Calculated properties

crystal, symmetry, case, observed, method, result
MgZn4Al2, C2/m, -, -, PET-OMAD-S (machine-learned potential), formation energy 0.00 eV per atom
Zn2Y2Cu2As3P, Cm, -, -, r²SCAN, cell volume per atom 19.0 A^3/atom
tetragonal perovskite PbTiO3, -, shear strain of +2.25% between the [001] and [100] directions, "unstrained PbTiO3 (P4mm): electronic permittivity 7 (300 K), refractive index 2.668 (ceramic, at 633 nm, 300 K, ellipsometry)", r²SCAN, frequency of the lowest Γ-point optical mode (negative values denote imaginary frequencies) 99.42 cm-1; average high-frequency dielectric constant 5.934; mean long-wavelength refractive index 2.436
Hf2TaSi6, C222, -, -, rSCAN, density of states within about 0.2 eV of the Fermi energy 0.254 states/eV per atom